| formula | symmetry | case | theory | remark | result | lab value |
|---|---|---|---|---|---|---|
| SiGe | P2$_{1}$, monoclinic | H$_\text{i}$ (q = 0) center, 32-atom supercell, Ge-rich conditions | DFT-LDA | doubtful: it includes the strain energy of another functional's geometry | formation energy 1.1 eV | - |
| (11$\bar{2}$0) In$_{4}$AlAs$_{2}$Sb$_{3}$ surface | R3m, rhombohedral | 4.5 Å thick film | DFT (PBE) | - | electron affinity 3.7 eV | - |
| Fe2SeTe | P-6m2 | (11-20) surface, 5.8 Å film | DFT (PBEsol) | - | surface energy 0.9 J/m2 | - |
| (11$\bar{2}$0) IrCoSi$_{4}$ surface | R$\bar{3}$m, rhombohedral | 3.9 Å thick film | DFT (PBE) | - | work function 4.8 eV | - |
| TiCu | P-6m2 | (11-20) surface, 5.4 Å film | DFT (PBEsol) | - | density of states within about 0.2 eV of the Fermi level 1.340 states/eV per atom | - |
| CsBe$_{2}$BO$_{3}$F$_{2}$ | R32, rhombohedral | N$_\text{O}$ center, 1 of 12 replaced | r2SCAN meta-GGA | - | theoretical widest gap near the Fermi level 3.734 eV; theoretical gap between filled and empty levels 2.369 eV | undoped CsBe2BO3F2 (R32): optical gap 8.23 eV (UV absorption edge) |
| (0001) hexagonal WSi$_{2}$ surface | P6$_{2}$22, hexagonal | 11.1 Å thick film | DFT-LDA | doubtful: it includes the strain energy of another functional's geometry | surface energy 2.4 J/m2 | - |
| HfTiSi$_{4}$ | Amm2, orthorhombic | V$_\text{Ti}$ (q = 0) center, 30-atom host supercell, chemical potentials taken from the elemental phases | MACE-MPA-0 (machine-learned potential) | - | formation energy 3.3 eV | - |
| Li$_{6}$O$_{2}$ClBr | P4/mmm, tetragonal | - | DFT (PBE) | - | lattice constant a 3.936 Å; lattice constant c 7.876 Å | - |
| Mg2ZnO3 | Immm | (001) surface, 9.1 Å film | HSE06 hybrid DFT | - | theoretical smallest direct gap 2.784 eV | - |
| W$_{2}$Mo$_{2}$S$_{7}$Se | Pm, monoclinic | - | PBE+D3(BJ) | - | bulk modulus 62 GPa | - |
| CdZn4Se5 | I-4m2 | (100) surface, 6.2 Å film | DFT-LDA | doubtful: it includes the strain energy of another functional's geometry | surface energy 0.6 J/m2 | - |
| Ga2AlInO6 | R3 | neutral In vacancy, 40-atom cell | DFT (PBE) | - | net spin moment of the cell 2.999 μB; largest spin moment on one atom 0.424 μB | - |
| (0001) ilmenite CdSnO$_{3}$ surface | - | 15.0 Å thick film | vdW-DF-cx | - | electron affinity 4.9 eV | - |
| Y$_{2}$RhZn | P4/mmm, tetragonal | Y$_\text{Zn}$ (q = 0) center, 32-atom host supercell, chemical potentials taken from the elemental phases | SevenNet-0 (machine-learned potential) | - | formation energy 1.5 eV | - |
| HfZrTiN$_{3}$ | Imm2, orthorhombic | V$_\text{N}$ (q = 0) center (site 1 of 3), 30-atom host supercell, chemical potentials taken from the elemental phases | PET-OMAD-S (machine-learned potential) | - | formation energy 3.2 eV | - |
| Cd$_{3}$Hg$_{3}$SSe$_{5}$ | P3m1, trigonal | S$_\text{Hg}$ (q = 0) center (site 2 of 3), 36-atom host supercell, chemical potentials taken from the elemental phases | DFT-LDA | doubtful: it includes the strain energy of another functional's geometry | formation energy 1.9 eV | - |
| (001) MoPt surface | Pmma, orthorhombic | 14.7 Å thick film | DFT (PBEsol) | - | density of states within about 0.2 eV of the Fermi level 0.858 states/eV per atom | - |
| CdZnTe2 | P3m1 | (11-20) surface, 8.8 Å film | r2SCAN+D3(BJ) | - | ionization potential 5.6 eV | - |
| Si$_{5}$C | I$\bar{4}$m2, tetragonal | - | r2SCAN+rVV10 | - | volume 16 Å³/atom | - |
| FeCoPt2 | Pmmm | - | MACE-MPA-0 (machine-learned potential) | without LO-TO splitting | highest zone-center phonon 207 cm-1 | - |
| (110) VPtSi surface | F$\bar{4}$3m, cubic | 4.1 Å thick film | DFT (PBEsol) | doubtful | density of states within about 0.2 eV of the Fermi level 0.486 states/eV per atom; spin polarisation near the Fermi level 29.89 % | - |
| Nb$_{3}$CN$_{2}$ | P$\bar{6}$m2, hexagonal | - | DFT (PBEsol) | - | lattice constant a 2.964 Å; lattice constant c 8.538 Å | - |
| RhCuAl$_{4}$ | I422, tetragonal | V$_\text{Cu}$ (q = 0) center, 24-atom host supercell | TPSS | - | density of states within about 0.4 eV of the Fermi level 0.435 states/eV per atom | - |
| GaAl$_{2}$As$_{3}$ | - | (100)-cut slab, ~8 Å slab cut parallel to {110} of the cubic parent structure, with P occupying the outermost As sites | revPBE | - | ionization potential 5.4 eV | - |
| Pb2ZrTaO6 | P4/mmm | N substituting for O (next to 2 Ta), 8.33% N | r2SCAN meta-GGA | - | density of states within about 0.4 eV of the Fermi level 0.350 states/eV per atom | - |
| 4H(b)-TaSe$_{2}$ | - | 2D sheet, 2 monolayers | r2SCAN+D3(BJ) | - | density of states within about 0.2 eV of the Fermi level 0.643 states/eV per atom | - |
| HfZrNbTe$_{6}$ | - | Br$_\text{Te}$ center (next to 1 Hf and 2 Zr) in a sheet, 1 of 18 replaced | DFT (PBEsol) | doubtful | work function 4.6 eV | - |
| Ta$_{3}$Nb$_{2}$C$_{5}$ | C2/m, monoclinic | V$_\text{C}$ (q = 0) center (site 2 of 3), 30-atom host supercell | revTPSS | - | density of states within about 0.4 eV of the Fermi level 0.345 states/eV per atom | - |
| In3P2Sb | P3m1 | (11-20) surface, 8.7 Å film | DFT-LDA | - | ionization potential 5.1 eV | - |
| B2 IrAl | Pm-3m | neutral Ir-on-Al antisite, 32-atom cell, Al-rich | DFT (PBEsol) | - | formation energy 5.7 eV | - |
| (11$\bar{2}$0) Al$_{2}$PSb surface | P3m1, trigonal | 12.3 Å thick film | RPBE+D3 | - | ionization potential 4.7 eV | - |